| formula | symmetry | case | functional | remark | result | experiment |
|---|---|---|---|---|---|---|
| seleninyl fluoride (SeOF₂) | P2₁/m | - | HSE06+D3 | doubtful: two programs disagree under rev-vdW-DF2 | volume 17.1 Å³ per atom | SeOF2 (Pca21): volume 16.44 Å³/atom (diffraction) |
| TiV₃SSe₇ | Pm | on the lattice of TiMo3SSe7 | PBEsol+DMFT | - | largest lasting moment of a d shell in the paramagnet 0.697 μB; largest instantaneous moment of a d shell 1.873 μB; mass enhancement of the quasiparticles 1.592 | - |
| Ga₂SiSe | I4̄2d | - | HLE16 | - | calculated smallest direct gap 1.345 eV | - |
| B2 RhIn | - | - | MS-B86bl | - | calculated band gap 0.00 eV | - |
| Ta₂Ru₅ | R3̄m | - | PET-OMAD-S (machine-learned potential) | - | volume 14.6 Å³ per atom | - |
| CeIrAl₄Si₂ | P4/mmm | - | mBEEF | - | magnetic moment 0.14 μB per atom | - |
| Al7P5As2 | R3m | - | r2SCAN0 | - | calculated smallest direct gap 3.898 eV | - |
| Ag₂Au₆InSb | C2 | - | r²SCAN | - | calculated band gap 0.00 eV | - |
| ordered Cd₂Sn₀.₅Si₀.₅O₄ | P2/m | - | LAK | - | hole mass (harmonic mean over directions) 5.875 m_e | - |
| Ba2ScSe4 | I4/mmm | - | SevenNet-l3i5 (machine-learned potential) | without LO-TO splitting | highest zone-center phonon 263 cm⁻¹ | - |
| Pb₄ZnSeTe₄ | R3m | - | LDA | doubtful: it includes the strain energy of another functional's geometry | formation energy -0.34 eV per atom | - |
| MgCdCu4O6 | Pmm2 | - | SevenNet-0 (machine-learned potential) | - | lowest optical phonon at the zone centre (negative if imaginary) 68.67 cm⁻¹ | - |
| Ba2CaMnO6 | Fm-3m | - | rMS-RPBEl | doubtful: it includes the strain energy of another functional's geometry | formation energy -2.10 eV per atom | - |
| bismuth oxytelluride (Bi₂O₂Te) | I4/mmm | +3% shear strain between [100] and [001] | r²SCAN | doubtful: the gap is so narrow that the bands may be crossed or inverted | calculated band gap 0.14 eV | - |
| MnCo₂Mg₃ | P4/mmm | - | HSE06 | - | calculated band gap 0.00 eV | - |
| Ag₈Cu | P3̄m1 | - | EAM (force field) | - | elastic constant C44 27.31 GPa; Poisson's ratio (Hill average) 0.365; longitudinal speed of sound in a polycrystal 3.826 km/s; transverse speed of sound in a polycrystal 1.765 km/s; elastic Debye temperature 231.9 K | - |
| ZnCoTe₂ | P4̄m2 | - | rVV10 | - | largest spin moment on one atom 1.755 μB | - |
| Ba₂Pt₃CuSn₄ | P4̄m2 | +1.5% uniaxial strain along [001] | GGA-PBEsol | - | volume 23.6 Å³ per atom | - |
| Zr₄Ti₄ZnAg₃ | I4mm | - | SOGGA | - | formation energy -0.08 eV per atom | - |
| C₁₁H₁₃ClN₂O | P1̄ | +1.5% uniaxial strain along [100] | HSE06+D3 | - | volume 9.7 Å³ per atom | unstrained C11H13ClN2O (P-1): volume 9.93 Å³/atom (296 K, diffraction) |
| Ge₄SeF₆ | R3 | - | r2SCAN+rVV10 | - | volume 17.4 Å³ per atom | - |
| sulphur dioxide (SO₂) | Cc | - | HSE06+D3 | - | electron effective mass 3.32 electron masses | - |
| barium fluoride (BaF₂) | P4/nmm | -1.5% uniaxial strain along [110], other dimensions held | HSE06 | - | calculated smallest direct gap 8.472 eV; energy relative to the unstrained cell 0.833 meV/atom; uniaxial stress, positive in tension -0.995 GPa | unstrained BaF2 (fluorite, Fm-3m): smallest direct gap 11.0 eV (single crystal, Γ15-Γ1 interband transition, above exciton peak, reflection spectra) |
| sulfur (S) | C2/c | at 1.5 GPa | LDA | - | calculated smallest direct gap 1.548 eV | - |
| K4Au4SnGe | C2 | - | r²SCAN | - | calculated band gap 0.00 eV | - |
| TiWMoSe₆ | P3m1 | - | r²SCAN | doubtful: it includes the strain energy of another functional's geometry | formation energy -0.82 eV per atom | - |
| Ru₇Sn₃ | C2/m | - | GGA-PBEsol | - | volume 15.3 Å³ per atom | - |
| ordered MgS₀.₂Se₀.₂Te₀.₆ | R3m | - | PET-MAD-S 1.6 (machine-learned potential) | without LO-TO splitting | highest zone-center phonon 369 cm⁻¹ | - |
| NiAg₂CuO₄ | P2/m | - | r²SCAN | - | lattice constant a 5.060 Å; lattice constant b 2.962 Å; lattice constant c 6.407 Å; density 7.258 g/cm³; mean distance to the nearest neighbour 1.966 Å; β of the conventional cell 106.7 ° | - |
| ordered Mg₀.₂₅Zn₀.₇₅O | Pm | +1.5% uniaxial strain along [001], other dimensions held | GGA-PBEsol | doubtful | static dielectric constant 9.0 | - |
| CdSnZn₂Te₄ | Ama2 | - | GGA-PBEsol | doubtful: the gap is so narrow that the bands may be inverted | electron effective mass 0.31 electron masses | - |
| W₃Ru₄Ti | I4/mmm | on the lattice of Nb3Ru4Ti | HSE06 | - | calculated band gap 0.00 eV | - |